[DFT-r2SCAN] rhombohedral indium gallium arsenide In₃Ga₅As₈ (R3m), R3m configuration, 25% heteroatomic pairs: heat of formation = -0.4 eV atom⁻¹
[DFT-PBEsol] tetragonal intermetallic LaAgGa₂Al (I-4m2): heat of formation = -0.5 eV atom⁻¹
[DFT-r2SCAN] monoclinic yttrium aluminum tantalum oxide YAlTa₂O₈ (P2) (remark: doubtful: it includes the strain energy of another functional's geometry): heat of formation = -3.3 eV atom⁻¹
[DFT (LDA)] karrooite (MgTi2O5) (Cmcm) (remark: doubtful: it includes the strain energy of another functional's geometry): heat of formation = -3.5 eV atom⁻¹; vs experimental value: formation enthalpy = -2509 kJ/mol, or -3.251 eV/atom (298 K, NIST-JANAF thermochemical tables)
[DFT-r2SCAN] LaY2ScP4 (Imma), Imma order with 46% unlike pairs: heat of formation = -1.8 eV atom⁻¹
[DFT-PBEsol] orthorhombic Co₂PdSiO₄ (Fmm2): heat of formation = -1.1 eV atom⁻¹
[DFT-r2SCAN] tetragonal intermetallic CoNiCu (I4mm): heat of formation = 0.1 eV atom⁻¹
[WC] rhombohedral cadmium mercury zinc telluride CdHg₂ZnTe₄ (R3m) (remark: doubtful: it includes the strain energy of another functional's geometry): heat of formation = -0.3 eV atom⁻¹
[DFT-r2SCAN] monoclinic Sb₂RuTiO₆ (C2/m): heat of formation = -1.5 eV atom⁻¹
[DFT-PBEsol] tetragonal Mn₂Co₄GeSb (P4/mmm): heat of formation = -0.2 eV atom⁻¹
[SCAN+rVV10] hexagonal intermetallic K₂Cu (P6/mmm) (remark: doubtful: it includes the strain energy of another functional's geometry): heat of formation = 0.5 eV atom⁻¹
[SevenNet-l3i5 (machine-learned potential)] monoclinic PbGeAs₂O₈ (C2/m): heat of formation = -1.3 eV atom⁻¹
[GAM] tetragonal Hf₂ZrSiSe₈ (P-42m): heat of formation = -0.4 eV atom⁻¹
[rev-vdW-DF2] HSbS2 (C2/m): heat of formation = -0.3 eV atom⁻¹
[DFT-PBEsol] monoclinic La₆BiSbSe₆ (Cm): heat of formation = -1.7 eV atom⁻¹
[SevenNet-l3i5+D3(BJ) (machine-learned potential)] triclinic C₁₀H₈ClN₃ (P-1): heat of formation = -0.1 eV atom⁻¹
[SevenNet-0 (machine-learned potential)] hexagonal zirconium sulfide Zr₃S (P6₃22) (remark: doubtful: it relaxed to a cell whose proportions differ from the given one's by over 8%): heat of formation = -0.7 eV atom⁻¹
[DFT-PBEsol] ZnAlSbSe (R3m): heat of formation = -0.4 eV atom⁻¹
[DFT-PBEsol] MoTlO4 (Cmmm): heat of formation = -1.4 eV atom⁻¹
[MACE-MPA-0 (machine-learned potential)] trigonal PtSn₄S₈Se₂ (P3m1) (remark: doubtful: it includes the strain energy of another functional's geometry): heat of formation = -0.4 eV atom⁻¹
[DFT-HSE06] rhombohedral intermetallic Hf₄IrNi₃ (R-3m) (remark: doubtful: it includes the strain energy of another functional's geometry): heat of formation = -0.5 eV atom⁻¹
[SCAN] InAl4PAs4 (R3m): heat of formation = -0.5 eV atom⁻¹
[PET-MAD-S 1.6 (machine-learned potential)] orthorhombic In₃BAs₄ (Imm2): heat of formation = 0.1 eV atom⁻¹
[WC] orthorhombic zirconium niobium chromium nitride ZrNb₃CrN₅ (Imm2) (remark: doubtful: it includes the strain energy of another functional's geometry): heat of formation = -1.2 eV atom⁻¹